| compound | space group | case | method | theoretical band gap [eV] | experiment |
|---|---|---|---|---|---|
| Ga$_{5}$PSb$_{4}$ | R3m | at the lattice parameters of In$_{5}$PSb$_{4}$ | HSEsol | 0.0 | - |
| V3Cr4W5 | Imm2 | - | r2SCAN+rVV10 | 0.0 | - |
| Ir$_{3}$Ru | P4/mmm | - | HISS | 0.0 | - |
| VF5 | P4/n | - | GW (G0W0@PBEsol) | 7.6 | - |
| beta-cristobalite SiO2 | I-42d | +2% uniaxial strain along [100] | RS-DDH | 10.1 | unstrained SiO2 (quartz, P3121): band gap = 9.0 eV (approximate) |
| TiPtFeAl | I$\bar{4}$m2 | - | r²SCAN | 0.0 | - |
| scheelite CaWO$_{4}$ | - | -1.5% uniaxial deformation along [001] | DD-RSH-CAM | 7.5 | - |
| BaGa$_{2}$Te$_{4}$ | P4/nbm | - | HSE | 1.3 | - |
| Al$_{2}$CO | P$\bar{4}$m2 | +4.5% biaxial strain parallel to (001) | r2SCAN+D3(BJ) | 2.2 | - |
| trigonal Se | - | - | HLE16 | 1.2 | band gap = 1.8 eV (hexagonal selenium, quoted experimental value) |
| Cd$_{4}$SnS$_{5}$ | I4/mmm | - | HISS | 0.0 | - |
| TiZr$_{2}$S$_{3}$Se$_{3}$ | P3m1 | - | GGA-PBEsol | 0.2 | - |
| MgS | P4$_{2}$/mnm | at the lattice parameters of MgSe | HSE | 3.8 | - |
| TiV$_{2}$SiC$_{4}$ | Pmm2 | - | HSE | 0.0 | - |
| BaMgSnSe4 | P4/nbm | on the lattice of BaMgTiSe4 | HSE | 2.6 | - |
| TiNi$_{2}$Al$_{3}$ | P4/mmm | at the lattice parameters of CoNi$_{2}$Al$_{3}$ | r²SCAN | 0.0 | - |